Simulation summary

Task: estimate the GGA-PBEsol result for NiCuIn$_4$ (P4/mmm).
Answer: B$_0$ 82 GPa

Task: estimate the GGA-PBEsol result for MoTaO$_4$ (P$\bar{4}$2$_1$m).
Answer: B$_0$ 273 GPa

Q: What does PET-OMAD-S (machine-learned potential) give for CuAgGa$_2$O$_4$ (P2/m)?
A: The B$_0$ is 154 GPa.

Task: estimate the LDA result for CdZn4S4Se (I-4m2).
Answer: B$_0$ 79 GPa

Task: estimate the MACE-MPA-0 (machine-learned potential) result for Sr$_2$Ag$_2$Al (Immm).
Answer: B$_0$ 34 GPa

Q: What does HSE give for HfIn$_2$Tl (I$\bar{4}$m2)?
A: The B$_0$ is 79 GPa.

Task: estimate the rVV10 result for ordered Sn$_{0.5}$Ge$_{0.5}$Se$_{0.5}$Te$_{0.5}$ (P2$_1$/m).
Answer: B$_0$ 26 GPa

Task: estimate the PET-OMat-S (machine-learned potential) result for Sc2N (P63mc).
Answer: B$_0$ 91 GPa

Task: estimate the PET-OMAD-S (machine-learned potential) result for magnesite (magnesium carbonate) (pressure: 10 GPa).
Answer: B$_0$ 158 GPa
Experimentally, MgCO3 (R-3c) at ambient pressure has a bulk modulus of 114 GPa (Voigt-Reuss-Hill average of ultrasonic constants).

Task: estimate the r²SCAN result for MgGa$_2$SiN$_4$ (I$\bar{4}$2m).
Answer: B$_0$ 195 GPa

Task: estimate the GGA-PBEsol result for Zr$_8$Co$_2$NiPt (P422).
Answer: B$_0$ 136 GPa

Task: estimate the GGA-PBEsol result for ordered GaSbTe$_{0.5}$S$_{1.5}$Se (P1).
Answer: B$_0$ 22 GPa

Task: estimate the HSE06+D3(BJ) result for YZnAsS (R-3m).
Answer: B$_0$ 77 GPa

Task: estimate the LDA result for NaKInGaF6 (F-43m).
Answer: B$_0$ 61 GPa

Q: What does MACE-MPA-0 (machine-learned potential) give for TaAg$_2$Al$_3$ (P4mm) (remark: doubtful: the cell is unstable against strain in DFT)?
A: The B$_0$ is 110 GPa.

Q: What does MACE-MPA-0 (machine-learned potential) give for Hf$_2$TiAl (P4/mmm)?
A: The B$_0$ is 131 GPa.